PET-OMAD-S (machine-learned potential) gives LuTaCl8 (P2) (remark: doubtful: it includes the strain energy of another functional's geometry) a formation enthalpy of -1.5 eV/atom. PBE0@PBE gives mercurous tungstate (C2/c, #15) a computed VBM–CBM gap of 3.3 eV. PBEsol gives AlGaInP$_{3}$ (Imm2, #44) a lattice parameter along the a axis of 3.946 angstrom, a lattice parameter b of 3.953 angstrom, a lattice constant c of 16.83 angstrom, a volumetric mass density of 3.852 g/cm³ and a mean nearest-neighbor separation of 2.398 angstrom. PBE gives PbSi2Ge3 (I-4m2) (Imm2 order) a lattice parameter along the a axis of 4.118 angstrom, a lattice constant c of 17.93 angstrom, a volumetric mass density of 5.259 g/cm³ and a mean nearest-neighbor separation of 2.504 angstrom. PW91 predicts that Ti3VC2N2 (Cm) (-2.4% biaxial strain in the (001) plane) has an electronic DOS in a window of about ±0.2 eV centered on the Fermi energy of 0.427 states/eV per atom, an energy difference ΔE with respect to the unstrained lattice of 22.17 meV atom⁻¹ and a mean in-plane stress σ$_{∥}$ (positive = tensile) of -15.91 GPa. r2SCAN gives VYO$_{3}$ (Pm$\bar{3}$m, #221) (remark: not the ground state; doubtful) a formation enthalpy of -3.0 eV/atom. SevenNet-0 (machine-learned potential) predicts that Al$_{2}$Co (Cmmm, #65) (remark: doubtful: it relaxed to a cell whose proportions differ from the given one's by over 8%; without LO-TO splitting) has a top zone-centre optical mode of 388 cm⁻¹. PBE gives FeZr$_{2}$B$_{2}$ (P4/mbm, #127) (+1.2% shear strain between [001] and [100]) a net spin moment of 0.1 μ_B/atom. PBE predicts that lanthanum tantalate (P$\bar{4}$m2, #115) (remark: doubtful) has an effective mass of electrons of 0.87 m_e. PBEsol gives ordered Ga$_{0.8}$Al$_{0.2}$P$_{0.8}$As$_{0.2}$ (Imm2, #44) a lattice parameter along the a axis of 3.881 angstrom, a lattice parameter b of 3.882 angstrom, a lattice constant c of 27.40 angstrom, a volumetric mass density of 4.060 g/cm³, a mean nearest-neighbor separation of 2.369 angstrom and a shortest Al–neighbor distance in the first coordination shell of 2.369 angstrom. PBEsol+U gives rutile-type ZrO2 (P42/mnm) a computed VBM–CBM gap of 3.5 eV. In experiments on ZrO2 (phase not stated), the band gap is 5.8 eV (gate oxide). PW91 predicts that Sc$_{2}$CdSi$_{2}$O$_{8}$ (P$\bar{3}$c1, #165) (remark: doubtful: it includes the strain energy of another functional's geometry) has a formation enthalpy of -2.8 eV/atom. PBE+U predicts that MnTlO$_{2}$F$_{2}$ (C2/c, #15) has a formation enthalpy of -2.0 eV/atom. r2SCAN predicts that FePt (P-6m2) has a net spin moment of 1.6 μ_B/atom. Experimentally, FePt (P4/mmm) has a net moment of 1.7 μB/atom. PBEsol predicts that CrTiO$_{3}$ (R3c, #161) has an average volume per atom of 10 Å3/atom. PBEsol predicts that GaScYN$_{3}$ (P3m1, #156) has a m$_{h}$* (harmonic average over directions) of 0.610 m_e. PBEsol predicts that SnSi3C4 (Amm2) (-0.8% uniaxial strain along [100]) (remark: without LO-TO splitting) has a top zone-centre optical mode of 835 cm⁻¹. rev-vdW-DF2 predicts that NbWTe4 (P-6m2) (-1% uniaxial strain along [1-100]) has an electronic DOS in a window of about ±0.2 eV centered on the Fermi energy of 0.603 states/eV per atom, an energy difference ΔE with respect to the unstrained lattice of 0.912 meV atom⁻¹ and a σ$_{uniaxial}$ (tensile > 0) of -0.996 GPa. optB88-vdW gives Mo$_{2}$WC$_{3}$ (P$\bar{6}$m2, #187) (+2% uniaxial strain along [1-100]) a computed VBM–CBM gap of 0.0 eV. PBEsol gives Ga2AlN3 (Cm) (+1.5% uniaxial strain along [100]) a m$_{h}$* (harmonic average over directions) of 0.543 m_e, an energy difference ΔE with respect to the unstrained lattice of 2.133 meV atom⁻¹ and a σ$_{uniaxial}$ (tensile > 0) of 4.220 GPa. SevenNet-0 (machine-learned potential) predicts that ordered Zn$_{2}$Ge$_{0.5}$Si$_{0.5}$O$_{4}$ (I$\bar{4}$, #82) has a Voigt–Reuss–Hill shear modulus of 39.16 GPa, an E$_{VRH}$ of 106.1 GPa, an elastic stiffness c11 of 150.1 GPa, an elastic stiffness c12 of 103.7 GPa, an elastic stiffness c13 of 106.3 GPa and an elastic stiffness c33 of 163.2 GPa. PBEsol predicts that Ti$_{2}$ZrPb$_{3}$O$_{9}$ (P4/mmm, #123) has an effective mass of electrons of 0.72 m_e. PET-OMat-S (machine-learned potential) gives SnC$_{4}$ (R3m, #160) a formation enthalpy of 1.3 eV/atom. PBEsol predicts that Sn$_{2}$HfSiO$_{8}$ (Cmm2, #35) (-1.5% uniaxial strain along [010]) has a lattice parameter along the a axis of 6.547 angstrom, a lattice parameter b of 6.471 angstrom, a lattice constant c of 6.200 angstrom, a volumetric mass density of 7.232 g/cm³, a mean nearest-neighbor separation of 1.904 angstrom and a shortest Si–neighbor distance in the first coordination shell of 1.806 angstrom.